HISS gives WCoIr (space group Imm2) (remark: doubtful: it relaxed to a cell whose proportions differ from the given one's by over 8%) a calculated band-gap energy of 0.00 eV.
Experimentally, TiAu (P4/nmm) has a = 3.33 Å (TiCu type (B11), room-temperature phase). r2SCAN predicts that B11 TiAu has a mass density of 12.06 g cm⁻³, an average nearest-neighbor distance of 2.722 angstrom, a lattice parameter along the a axis of 3.326 angstrom, a cell parameter along the c axis of 6.095 angstrom and a mean bond length between the Ti site and its 12 nearest neighbours of 2.928 angstrom.
PBEsol predicts that Ag<sub>2</sub>Ga<sub>2</sub>GeO<sub>6</sub> (space group C2/m) has an aggregate shear-wave velocity V<sub>S</sub> of 2.445 km s⁻¹ and a Debye temperature from elastic constants of 351.8 K.
PET-OMat-S+D3(BJ) (machine-learned potential) gives ordered Si<sub>0.5</sub>Ge<sub>0.5</sub>BiSe<sub>3</sub> (space group P31m) a bulk modulus B of 25 GPa.
AM05+SOC gives Na2AcBiSe4 (space group P2/m) (remark: doubtful: it includes the strain energy of another functional's geometry) a heat of formation of -1.16 eV per atom.
RS-DDH predicts that Cs<sub>2</sub>SiCl<sub>4</sub>Br<sub>2</sub> (space group I4/mmm) has a calculated E<sub>g</sub> (direct) of 5.689 eV.
PBEsol gives ordered Sc<sub>0.4</sub>In<sub>0.4</sub>Al<sub>0.2</sub>N (space group R3m) (lattice parameters set to Sc<sub>2</sub>Ga<sub>2</sub>AlN<sub>5</sub> values) a static dielectric constant ε<sub>0</sub> of 24.3.
PBEsol gives Cs<sub>2</sub>CaI<sub>3</sub>Cl (space group Immm) an electron effective mass m* of 0.33 mₑ.
PET-OMAD-S (machine-learned potential) predicts that Rb<sub>2</sub>NaCaF<sub>6</sub> (space group Fm-3m) (at a pressure of 12 GPa) has a lowest zone-centre optic mode frequency (negative when imaginary) of -104.8 cm⁻¹.
HISS+SOC gives Pb2Zn3CdO6 (space group C2) a cell volume per atom of 13.1 Å3/atom.
Experiment gives MgMoO4 (C2/m) a volume of 13.23 Å³/atom (293 K, diffraction). PBEsol gives wolframite-type magnesium molybdate (space group P2/c) a cell volume per atom of 10.9 Å3/atom.
HSE06 predicts that ordered Sn<sub>0.5</sub>Ge<sub>0.5</sub>S<sub>0.25</sub>Se<sub>0.75</sub> (space group Pm) (biaxially strained by +3% in the (001) plane) has a calculated E<sub>g</sub> (direct) of 1.595 eV.